Q: What does r2SCAN give for YNi3Ag2 (space group P6/mmm)?
A: The volume is 15.8 Å³ per atom.

Task: estimate the LDA result for Al2B (space group P-3m1).
Answer: volume 12.4 Å³ per atom

Q: What does r2SCAN give for AgCd2InS4 (space group I-42m)?
A: The volume is 25.0 Å³ per atom.

Q: What does PET-OMAD-S (machine-learned potential) give for Al2Se2Te (space group I41md) (-1.5% uniaxial strain along [100])?
A: The volume is 27.8 Å³ per atom.

Task: estimate the r2SCAN result for SrTaO3 (space group P4/mbm).
Answer: volume 13.1 Å³ per atom

Task: estimate the r2SCAN result for CaCdZn2S4 (space group Amm2) ([100] axis strained uniaxially by +0.75%).
Answer: volume 23.6 Å³ per atom

Task: estimate the SCAN+rVV10 result for Cs2CdS2 (space group Ibam).
Answer: volume 34.4 Å³ per atom

Task: estimate the r2SCAN result for GaB2NSb2 (space group P3m1).
Answer: volume 16.2 Å³ per atom

Q: What does r2SCAN give for PbTi4O9 (space group C2)?
A: The volume is 13.7 Å³ per atom.

Q: What does PBEsol give for Zr3TaC2N2 (space group R-3m)?
A: The volume is 11.8 Å³ per atom.

Q: What does LDA give for MoS3 (molybdenum(VI) sulfide) (space group Imma)?
A: The volume is 18.1 Å³ per atom.

Q: What does HSE06 give for Mg3SnO (space group Pm-3m)?
A: The volume is 16.4 Å³ per atom.

When Ni2In3 (P-3m1) is measured, the volume is 17.65 Å³/atom (diffraction).
Task: estimate the r²SCAN+rVV10 result for Ni2In3 (space group P-3m1).
Answer: volume 17.4 Å³ per atom

Task: estimate the PBEsol result for CdZn3TeSe3 (space group Pm).
Answer: volume 25.0 Å³ per atom

Task: estimate the HISS result for Hf4Ge4Se3S (space group I4mm).
Answer: volume 18.2 Å³ per atom

Q: What does rVV10 give for Sn2GeS3Se3 (space group P3m1)?
A: The volume is 24.4 Å³ per atom.

Task: estimate the PBEsol result for MgCdZn4S6 (space group Pmm2).
Answer: volume 20.6 Å³ per atom

Q: What does EAM (force field) give for TiAu5 (space group Cmmm) (at 10 GPa)?
A: The volume is 16.3 Å³ per atom.

Q: What does r2SCAN give for LaO2 (space group I41/amd)?
A: The volume is 20.7 Å³ per atom.

Task: estimate the r²SCAN+D3(BJ) result for ordered GaInTe2.5Se0.5 (space group Cm).
Answer: volume 31.0 Å³ per atom

Task: estimate the HSE06 result for MnCo2Sn4 (space group R-3m).
Answer: volume 16.6 Å³ per atom

Task: estimate the HSE06 result for Nb3W2 (space group R-3m).
Answer: volume 16.9 Å³ per atom

Q: What does HSE06 give for TiPS (space group Immm)?
A: The volume is 15.1 Å³ per atom.

Task: estimate the r²SCAN+D3(BJ) result for C5N4 (space group R3c) (at 1 GPa).
Answer: volume 13.0 Å³ per atom